| Compound | Space group | Case | measured | Method | Remark | Computed least direct gap [eV] |
|---|---|---|---|---|---|---|
| cubic BST50 (BaSrTi₂O₆) | Fm-3m | based on the r2SCAN crystal structure | BaSrTi2O6 (alloy, Pm-3m): smallest direct gap 3.96 eV (film, optical transmittance) | DD-r2SCANH with spin-orbit coupling | - | 3.61 |
| monoclinic AuITe | P2₁/c | - | optical gap 0.9 eV (approximate value, spectral reflectance) | B3LYP | it relaxed far from the starting structure | 2.08 |
| monoclinic tin selenohypodiphosphate (Sn₂P₂Se₆) | P2₁/c | structure from r2SCAN with the rVV10 vdW correction | band gap 1.73 eV (single crystal) | r2SCANh | - | 1.98 |
| Li2WO3(TeO3) | P21/c | - | - | vdW-DF2 | - | 3.53 |
| orthorhombic CdCsDySe₃ | Cmcm | - | band gap 2.57 eV (single crystal, (010) face) | r2SCAN+rVV10 | 4f levels left out | 2.66 |
| orthorhombic BaO₅Y₂Zn | Pnma | - | - | r2SCAN0 | - | 5.83 |
| cubic Bi₄Ce₃Pd₃ | I-43d | - | - | SCAN | - | 0.36 |
| LiIO3 | P63 | - | - | B3LYP | - | 5.78 |